Compound, Space group, Case, Theory, Volume [Å³/atom], measured
lithium indium oxide, I41/amd, under uniaxial strain of -2% in the [001] direction, GGA-PBE, 11, -
zinc telluride, F-43m, under biaxial strain of +2.4% in the (001) plane, PET-OMat-S (machine-learned potential), 30, unstrained ZnTe (F-43m): volume = 28.22 Å³/atom (diffraction)
lithium metasilicate, Cmc21, under biaxial strain of -2.4% in the (100) plane, DFT-LDA, 9, unstrained Li2SiO3 (Cmc21): volume = 9.84 Å³/atom (diffraction)
NiPdSi2, P21, under uniaxial strain of -0.75% in the [001] direction, GGA-PBEsol, 13, -
O6RuSr2Ti, I4/m, -, GGA-PBEsol, 12, -
Ag2Cu3NiSn2, Pm, -, GGA-PBEsol, 15, -
CoCuPt2, Pmmm, -, MACE-MPA-0 (machine-learned potential), 14, -
NiAuIn, P63/mmc, -, GGA-PBE, 17, -
CNNb2, R-3m, under biaxial strain of +3.6% in the (0001) plane, DFT-LDA, 11, -
ordered YIn1.5Ga0.5N3, Pmm2, at 4 GPa, PET-OMAD-S (machine-learned potential), 12, -
RuCoH3, Cmcm, -, MACE-MPA-0 (machine-learned potential), 7, -
ordered LiSn0.5Si0.5, P63/mmc, at 2 GPa, GGA-PBEsol, 19, -